First-principles data

GaTa3N6 (Cmc2_1) / r2SCANh / average volume per atom 10.6 Å^3/atom
HfZrN2 (P4/mmm) / anisotropic Eliashberg theory in r2SCAN / anisotropic Eliashberg Tc (r2SCAN) 13.7 K
(0001)-oriented CaCu2Al surface (R-3m) / r2SCAN / E_surf 0.93 J/m²
Ca4NiO5 (C2/m) / r2SCAN (remark: the magnetic order is undecided) / net spin moment 0.20 μB/atom
HgMoAsPSe2 (P3m1), gap: HSE06, wavelength: 954, thickness: 500 / r2SCAN+rVV10 with independent particles and HSE06's gap, at long wavelengths / index of refraction n(λ → ∞) at the independent-particle level 3.87 / zero-frequency birefringence at the independent-particle level 0.696
Pd2Au3 (C2/m) / PBEsol / bulk elastic modulus 188 GPa
(201)-oriented MnRhZr2Te2 surface (P-4m2), no spin / r2SCAN+rVV10 (remark: may be polar) / E_surf 1.68 J/m²
Li2Ti3Pd2AuTlAl2 (Imm2) / B3LYP / ΔHf -0.56 eV atom⁻¹
(010)-oriented Cs3RbTe3S3 surface (P1) / r2SCAN+rVV10 (remark: perhaps lowered by a distortion) / E_surf 0.36 J/m²
(10-11)-oriented hP6-tungsten diboride surface / r2SCAN / E_surf 3.50 J/m²
PtZr2Se6 (P-31m) / r2SCAN+rVV10 / shear modulus of elasticity 12 GPa / Young's modulus 33 GPa
TaNi2B2 (I4/mmm), (114) surface / r2SCAN / E_surf 3.07 J/m²
RhHg3 (Cmmm) / r2SCAN+rVV10 / bulk elastic modulus 79 GPa
MgZnGe2As4 (I-4) / r2SCAN / net spin moment 0.00 μB/atom
orthorhombic lanthanum gallate (Pnma) / HSE06 / computed direct band gap 5.56 eV / density 7.23 g/cm^3 / energy above the lowest-energy combination of other phases 14 meV/atom; vs measured: band gap = 4.4 eV, density = 7.208 g/cm³ (perovskite, from unit-cell volume)
Hf3Te2 (I4/mmm) / rev-vdW-DF2 / density 10.71 g/cm^3 / energy above the lowest-energy combination of other phases -14 meV/atom / DOS at EF 0.48 per eV per atom